DFT results

According to PET-OMat-S (machine-learned potential), AgHg2InY4 (R-3m, rhombohedral) has a bulk modulus of 59 GPa.
According to MACE-MPA-0 (machine-learned potential), Al6C3O2 (R-3m) has a bulk modulus of 161 GPa.
At the PET-OMat-S (machine-learned potential) level, N5Ta2W3 (P-6m2, hexagonal) shows a bulk modulus of 341 GPa.
According to MACE-MPA-0 (machine-learned potential), Ge4SnSe5 (R-3m) has a bulk modulus of 59 GPa.
At the PET-OMat-S (machine-learned potential) level, CdHgS2 (P-4m2, tetragonal) shows a bulk modulus of 51 GPa.
At the GFN1-xTB (tight binding) level, Al2GaIn2P5 (Cm, monoclinic) shows a bulk modulus of 71 GPa.
According to PET-MAD-S 1.6 (machine-learned potential), rock-salt thallium monoiodide has a bulk modulus of 15 GPa. As measured, TlI (Cmcm) has a bulk modulus of 17.1 GPa.
At the GGA-PBEsol level, GeMgO6Sc2 (P2_1/c, monoclinic) shows a bulk modulus of 177 GPa.
According to WC, cubic strontium zirconium trioxide (Pm-3m, cubic) has a bulk modulus of 164 GPa. Experimentally, SrZrO3 (Pnma) has a bulk modulus of 157 GPa (powder, quoted from McKnight et al. and Knight and Bull).
According to PET-MAD-S 1.6 (machine-learned potential), CaH2 (P42/mnm) has a bulk modulus of 35 GPa.
At the PET-OMAD-S (machine-learned potential) level, GeMg4N8Si2Sn (P1, triclinic) shows a bulk modulus of 153 GPa.
At the PET-MAD-S 1.6 (machine-learned potential) level, AlN3Sc2 (P4/mmm, tetragonal) shows a bulk modulus of 207 GPa.
According to SevenNet-0 (machine-learned potential), O6Pb2TaTi (Fm-3m, cubic) has a bulk modulus of 175 GPa.
According to GGA-PBE, AsGa4P2Sb (Pm, monoclinic) has a bulk modulus of 61 GPa.
According to PET-OMat-S (machine-learned potential), B3Ga2InN6 (P3m1, trigonal) has a bulk modulus of 211 GPa.
According to SevenNet-0 (machine-learned potential), C2SiZr (P6_3mc, hexagonal) has a bulk modulus of 183 GPa.
According to GGA-PBEsol, AlGaInSb3 (P3m1, trigonal) has a bulk modulus of 48 GPa.
According to GGA-PBEsol, Ge2SeTe (P4/mmm, tetragonal) (at 1.5 GPa) has a bulk modulus of 66 GPa. Experiment gives Ge2SeTe (alloy, R3m) at ambient pressure a bulk modulus of 43 GPa (synchrotron powder XRD in a diamond anvil cell).
According to PET-OMAD-S (machine-learned potential), AuBiIn (F-43m, cubic) has a bulk modulus of 69 GPa.
At the PET-OMat-S (machine-learned potential) level, Al2Ga3P2Sb3 (Cm, monoclinic) shows a bulk modulus of 56 GPa.
At the SevenNet-l3i5 (machine-learned potential) level, HfTaW4 (F-43m, cubic) shows a bulk modulus of 242 GPa.
According to MACE-MPA-0 (machine-learned potential), rock-salt zirconium(III) nitride has a bulk modulus of 250 GPa. Measurements on ZrN (Fm-3m) find a bulk modulus of 249 GPa (cubic rocksalt).
According to GGA-PBEsol, Ge3Si2Sn (Imm2, orthorhombic) has a bulk modulus of 70 GPa.
At the GGA-PBEsol level, AgAu2N (P4/mmm, tetragonal) shows a bulk modulus of 108 GPa.
According to PET-OMat-S (machine-learned potential), C2HfSi (P3m1, trigonal) has a bulk modulus of 162 GPa.
At the GGA-PBEsol level, CHfW (P3m1, trigonal) shows a bulk modulus of 251 GPa.
At the PET-MAD-S 1.6+D3(BJ) (machine-learned potential) level, CdH6Pt (R-3m, rhombohedral) shows a bulk modulus of 22 GPa.
According to PET-MAD-S 1.6 (machine-learned potential), Al3GaIn2P6 (Cm, monoclinic) has a bulk modulus of 75 GPa.
According to GGA-PBE, cubic lead hafnium oxide (Pm-3m, cubic) has a bulk modulus of 167 GPa. Experiment gives PbHfO3 (orthorhombic perovskite, Pbam) a bulk modulus of 142 GPa.
At the GGA-PBEsol level, AlBa2O6Os (Fm-3m, cubic) (remark: not the ground state) shows a bulk modulus of 173 GPa.
According to SevenNet-l3i5 (machine-learned potential), AlAu2GaO4 (P-3m1, trigonal) has a bulk modulus of 168 GPa.
At the MACE-MPA-0 (machine-learned potential) level, HfN8Zr7 (C2/m, monoclinic) shows a bulk modulus of 253 GPa.